{"compound": "Ru2CrLi", "space_group": "No. 225", "system": "+1% biaxial strain parallel to (001)", "method": "DFT (PBE)", "volume per atom [Å³/atom]": 12.5}
{"compound": "CuSrP", "space_group": "No. 194", "method": "DFT (PBE)", "formation enthalpy [eV atom⁻¹]": -0.84}
{"compound": "Al4Ni3", "space_group": "No. 12", "method": "r²SCAN+rVV10", "remark": "doubtful: it includes the strain energy of another functional's geometry", "formation enthalpy [eV atom⁻¹]": -0.37}
{"compound": "Al3As2Sb", "space_group": "No. 44", "method": "r2SCAN meta-GGA", "calculated band gap [eV]": 1.38}
{"compound": "cubic titanium monocarbide", "measured": "Poisson's ratio = 0.19 (ceramic, 298 K, hot-pressed, pulse echo overlap), longitudinal speed of sound = 10.03 km/s (298 K), transverse speed of sound = 6.1 km/s (ceramic, 96% dense, pulse-echo ultrasonic), Debye temperature = 923 K", "method": "r2SCAN meta-GGA", "Poisson's ratio ν_H in the Hill approximation": 0.203, "polycrystalline longitudinal sound velocity [km/s]": 10.33, "transverse wave speed c_T in a polycrystalline solid [km/s]": 6.301, "θ_D^el [K]": 956.4}
{"compound": "Pt4Ru", "space_group": "No. 139", "system": "+0.75% biaxial strain parallel to (001)", "method": "DFT (PBE)", "length of lattice vector a [Å]": 2.788, "lattice constant c [Å]": 19.71, "density [g cm⁻³]": 19.10, "⟨d_NN⟩ [Å]": 2.743, "minimum first-shell coordination distance d_min of Pt [Å]": 2.713, "maximum first-shell bond length around platinum [Å]": 2.841}
{"compound": "W2VTi", "space_group": "No. 10", "method": "PET-OMat-S (machine-learned potential)", "min. optical phonon freq. at Γ (imag. as negative) [cm-1]": 121.3}
{"compound": "CuSnPF", "space_group": "No. 123", "system": "[001], [100] shear strain component = +1.5%", "method": "PET-MAD-S 1.6 (machine-learned potential)", "energy difference ΔE with respect to the unstrained lattice [meV per atom]": 0.223, "shear stress τ [GPa]": 0.276}
{"compound": "ordered SnS1.5Se0.5", "space_group": "No. 11", "method": "PBE+D3(BJ)", "volume per atom [Å³/atom]": 23.3}
{"compound": "ReNbSe2Te2", "space_group": "No. 10", "method": "r²SCAN+rVV10", "DOS near E_F (about ±0.2 eV) [states/eV per atom]": 0.384}
{"compound": "Si2CGe", "space_group": "No. 156", "system": "+1% biaxial strain parallel to (0001)", "method": "GFN1-xTB (tight binding)", "DOS near E_F (about ±0.2 eV) [states/eV per atom]": 0.158, "mean Fermi speed [10⁵ m/s]": 2.780, "energy difference ΔE with respect to the unstrained lattice [meV per atom]": 1.996, "mean biaxial stress (tension positive) [GPa]": 1.802}
{"compound": "Cu2ZnSnS4 (copper zinc tin sulfide)", "space_group": "No. 31", "measured": "Cu2ZnSnS4 (I-4): formation enthalpy = -468 kJ/mol (at 298 K, by reaction calorimetry from simple sulphides)", "method": "DFT (PBE)", "formation enthalpy [eV atom⁻¹]": -0.45}
{"compound": "InGa5N3Sb3", "space_group": "Cm", "method": "DFT-LDA", "volume per atom [Å³/atom]": 19.3}
{"compound": "PdPt3Ge2Si2", "space_group": "No. 6", "method": "DFT-LDA", "volume per atom [Å³/atom]": 15.2}
{"compound": "NbS2Cl2", "space_group": "No. 12", "system": "ε_[001] = -2.4%, uniaxial", "method": "GW (G₀W₀@PBEsol)", "calculated minimum direct energy gap [eV]": 2.407}
{"compound": "ordered PbS0.6Te0.4", "space_group": "No. 166", "system": "-0.8% biaxial strain parallel to (0001)", "method": "MACE-MPA-0 (machine-learned potential)", "energy difference ΔE with respect to the unstrained lattice [meV per atom]": 0.730, "mean biaxial stress (tension positive) [GPa]": -0.479}
{"compound": "Al4Te2SeS", "space_group": "P3m1", "system": "+0.8% biaxial strain in the (0001) plane", "method": "GW (G₀W₀@PBEsol)", "calculated minimum direct energy gap [eV]": 1.835}
{"compound": "Cr5Ba5O14", "space_group": "No. 12", "method": "PBE+U", "formation enthalpy [eV atom⁻¹]": -2.66}
{"compound": "W3MoSi8", "space_group": "P2/m", "system": "-1.2% biaxial strain in the (010) plane", "method": "DFT (PBEsol)", "maximum first-shell bond length around tungsten [Å]": 2.608, "ε_⊥ (normal to the (010) plane) [%]": 0.427}
{"compound": "BiSbSe3", "space_group": "No. 8", "method": "DFT-LDA", "volume per atom [Å³/atom]": 26.2}
{"compound": "SnHfGe2O8", "space_group": "No. 35", "method": "DFT (PBEsol)", "min. optical phonon freq. at Γ (imag. as negative) [cm-1]": 91.14, "mean high-frequency relative permittivity": 4.617, "zero-frequency electronic refractive index (directional average)": 2.149}
{"compound": "MgNaAs", "space_group": "No. 129", "system": "-1.2% biaxial strain parallel to (001)", "method": "SevenNet-0+D3(BJ) (machine-learned potential)", "energy difference ΔE with respect to the unstrained lattice [meV per atom]": 1.221, "mean biaxial stress (tension positive) [GPa]": -0.755}
{"compound": "ordered Mo0.75W0.25S2", "space_group": "No. 44", "method": "HSE03", "calculated band gap [eV]": 1.28}
{"compound": "Cd2Y", "space_group": "No. 191", "method": "DFT (PBE)", "length of lattice vector a [Å]": 4.931, "lattice constant c [Å]": 3.499, "density [g cm⁻³]": 7.072, "⟨d_NN⟩ [Å]": 3.012, "minimum first-shell coordination distance d_min of Y [Å]": 3.341, "maximum first-shell bond length around yttrium [Å]": 3.499}